Calculated properties

* orthorhombic CuScSi (Cmcm, No. 63): r²SCAN maximum phonon frequency ω$_{max}$ at the Gamma point (no NAC) 357 cm⁻¹, wavenumber of the softest optical phonon 133 cm⁻¹, rms vibrational wavenumber 216 cm⁻¹
* tetragonal disodium oxalate (I4$_1$/amd, No. 141): r²SCAN maximum phonon frequency ω$_{max}$ at the Gamma point (no NAC) 1600 cm⁻¹, phonon frequency ω of the strongest Raman-active mode with 120 < ω < 400 cm⁻¹ 122 cm⁻¹, Raman scattering efficiency of the strongest peak in the 120–400 cm⁻¹ range 68.5 10⁻⁹ per cm and steradian, total Raman dS/dΩ (non-LO modes, 120–400 cm⁻¹) 78.6 10⁻⁹ per cm and steradian, integrated intensity of the strongest Raman peak between 120 and 400 cm⁻¹ relative to the whole spectrum 54 % [lab value: Na2C2O4 (P21/c): highest zone-centre phonon 1643 cm⁻¹ (Raman microprobe)]
* ramsdellite TiO2 (Pnma): r2SCAN+rVV10 maximum phonon frequency ω$_{max}$ at the Gamma point (no NAC) 875 cm⁻¹, phonon frequency ω of the strongest Raman-active mode with 120 < ω < 400 cm⁻¹ 261 cm⁻¹, Raman scattering efficiency of the strongest peak in the 120–400 cm⁻¹ range 1444.0 10⁻⁹ per cm and steradian, total Raman dS/dΩ (non-LO modes, 120–400 cm⁻¹) 4205.0 10⁻⁹ per cm and steradian, integrated intensity of the strongest Raman peak between 120 and 400 cm⁻¹ relative to the whole spectrum 25 % [lab value: TiO2 (rutile, P42/mnm): highest zone-centre phonon 826 cm⁻¹ (Raman-active B2g mode)]
* SnBrF (Pnma): r2SCAN+rVV10 maximum phonon frequency ω$_{max}$ at the Gamma point (no NAC) 320 cm⁻¹, phonon frequency ω of the strongest Raman-active mode with 120 < ω < 400 cm⁻¹ 156 cm⁻¹, Raman scattering efficiency of the strongest peak in the 120–400 cm⁻¹ range 1531.9 10⁻⁹ per cm and steradian, total Raman dS/dΩ (non-LO modes, 120–400 cm⁻¹) 1770.9 10⁻⁹ per cm and steradian, integrated intensity of the strongest Raman peak between 120 and 400 cm⁻¹ relative to the whole spectrum 56 %